r2SCAN+rVV10 run on Hf3S2SeTe3 (P31m) finished: calculated occupied-unoccupied gap = 0.058 eV
hybrid DFT (HSE06) run on FeCo3 (I4/mmm), (100) surface, 7.0 Å film finished: calculated band-gap energy = 0.00 eV
GAM run on GaIn3PSb3 (Cm) (remark: doubtful: it includes the strain energy of another functional's geometry) finished: ΔE_f = -0.04 eV per atom
MACE-MPA-0 (machine-learned potential) run on Zn7HgS4Te4 (P3m1), neutral S vacancy (site 4 of 4), 48-atom supercell, referenced to the pure elements finished: E_f = 3.43 eV
DFT (r2SCAN) run on orthorhombic inverse perovskite Sr3SiO finished: calculated band-gap energy = 0.59 eV [measured: band gap = 0.84 eV (powder, diffuse reflectance)]
r2SCAN+SOC run on Ta5W (P4/mmm), (110) surface, 6.9 Å film finished: specific surface energy = 2.77 J m-2
DFT (r2SCAN) run on Zn2AuTi (F-43m) finished: lattice constant a = 6.261 Å, density = 10.16 g cm⁻³, mean nearest-neighbour distance = 2.711 Å, shortest interatomic contact = 2.711 Å
DFT-PBEsol run on ZrTi3Co2Ni2Ge4 (Pm) finished: atomic volume = 13.9 A^3/atom